Q: What does r2SCAN meta-GGA give for TiMo2 (P-3m1) (remark: without LO-TO splitting)?
A: The highest-frequency Γ mode without LO–TO splitting is 251 cm⁻¹.

Q: What does PET-OMAD-S (machine-learned potential) give for CdBeSSe (P3m1) (remark: without LO-TO splitting)?
A: The highest-frequency Γ mode without LO–TO splitting is 516 cm⁻¹.

Task: estimate the DFT (PBEsol) result for YAg (Pm-3m) (remark: without LO-TO splitting).
Answer: highest-frequency Γ mode without LO–TO splitting 124 cm⁻¹

Q: What does PET-OMat-S (machine-learned potential) give for ZrWSi2 (P-6m2) (remark: without LO-TO splitting)?
A: The highest-frequency Γ mode without LO–TO splitting is 445 cm⁻¹.

Task: estimate the DFT (PBEsol) result for cesium silver indium chloride double perovskite (remark: without LO-TO splitting).
Answer: highest-frequency Γ mode without LO–TO splitting 276 cm⁻¹
As measured, it has a highest zone-centre phonon of 298 cm⁻¹ (powder, Raman spectroscopy).

Task: estimate the DFT (PBEsol) result for W2CoNi (Pmmm) (remark: without LO-TO splitting).
Answer: highest-frequency Γ mode without LO–TO splitting 253 cm⁻¹

Task: estimate the DFT (PBEsol) result for ScAlN2 (P-4m2) (remark: without LO-TO splitting).
Answer: highest-frequency Γ mode without LO–TO splitting 653 cm⁻¹

Task: estimate the DFT (PBEsol) result for nickel monoaluminide (NiAl) (P-6m2) (remark: without LO-TO splitting).
Answer: highest-frequency Γ mode without LO–TO splitting 370 cm⁻¹

Q: What does DFT (PBEsol) give for SrAuSb (P6_3/mmc) (remark: without LO-TO splitting)?
A: The highest-frequency Γ mode without LO–TO splitting is 156 cm⁻¹.

Q: What does PET-MAD-S 1.6 (machine-learned potential) give for D022 titanium trialuminide (-0.8% uniaxial strain along [001]) (remark: without LO-TO splitting)?
A: The highest-frequency Γ mode without LO–TO splitting is 345 cm⁻¹.

Q: What does DFT (PBEsol) give for Rh3Ni (P-6m2) (remark: without LO-TO splitting)?
A: The highest-frequency Γ mode without LO–TO splitting is 272 cm⁻¹.

Task: estimate the DFT-LDA result for alpha-hafnium (remark: without LO-TO splitting).
Answer: highest-frequency Γ mode without LO–TO splitting 113 cm⁻¹

Task: estimate the DFT (PBEsol) result for NiAs-type lanthanum monoiodide (remark: without LO-TO splitting).
Answer: highest-frequency Γ mode without LO–TO splitting 144 cm⁻¹

Q: What does DFT (PBEsol) give for InGaAlP3 (P3m1) (remark: without LO-TO splitting)?
A: The highest-frequency Γ mode without LO–TO splitting is 435 cm⁻¹.

Q: What does LAK give for zinc-blende cadmium telluride (F-43m) (-2% biaxial strain in the (001) plane) (remark: without LO-TO splitting)?
A: The highest-frequency Γ mode without LO–TO splitting is 131 cm⁻¹.
Experimentally, unstrained CdTe (F-43m) has a highest zone-centre phonon of 141 cm⁻¹ (Raman scattering).

Task: estimate the PET-OMAD-S (machine-learned potential) result for zinc-blende beryllium selenide (at 8 GPa) (remark: without LO-TO splitting).
Answer: highest-frequency Γ mode without LO–TO splitting 575 cm⁻¹
As measured, BeSe (F-43m) has a highest zone-centre phonon of 501 cm⁻¹ (film, Raman scattering).

Q: What does DFT (PBEsol) give for calcium carbide (CaC2) (I4/mmm) (+2.4% biaxial strain in the (100) plane) (remark: without LO-TO splitting)?
A: The highest-frequency Γ mode without LO–TO splitting is 1856 cm⁻¹.
In the lab, unstrained CaC2 (I4/mmm) shows a highest zone-centre phonon of 1858 cm⁻¹ (Raman).

Task: estimate the DFT (PBEsol) result for hcp thallium (at 0.5 GPa) (remark: without LO-TO splitting).
Answer: highest-frequency Γ mode without LO–TO splitting 92 cm⁻¹

Q: What does r2SCAN meta-GGA give for ZrTaAl2 (P4/mmm) (remark: without LO-TO splitting)?
A: The highest-frequency Γ mode without LO–TO splitting is 315 cm⁻¹.

Q: What does PET-OMat-S (machine-learned potential) give for HfZrN2 (R3m) (remark: without LO-TO splitting)?
A: The highest-frequency Γ mode without LO–TO splitting is 508 cm⁻¹.

Q: What does r2SCAN meta-GGA give for PdPtSn2 (P-3m1) (remark: without LO-TO splitting)?
A: The highest-frequency Γ mode without LO–TO splitting is 206 cm⁻¹.

Task: estimate the DFT (PBEsol) result for w-boron nitride (at 4 GPa) (remark: without LO-TO splitting).
Answer: highest-frequency Γ mode without LO–TO splitting 1124 cm⁻¹
In experiments on BN (hexagonal, AA' stacking, P63/mmc) at ambient pressure, the highest zone-centre phonon is 1366 cm⁻¹ (Raman spectroscopy).

Task: estimate the PET-OMat-S (machine-learned potential) result for L12 TiRh3 (remark: without LO-TO splitting).
Answer: highest-frequency Γ mode without LO–TO splitting 212 cm⁻¹

Q: What does PET-OMAD-S (machine-learned potential) give for TaNbC2 (P-6m2) (remark: without LO-TO splitting)?
A: The highest-frequency Γ mode without LO–TO splitting is 656 cm⁻¹.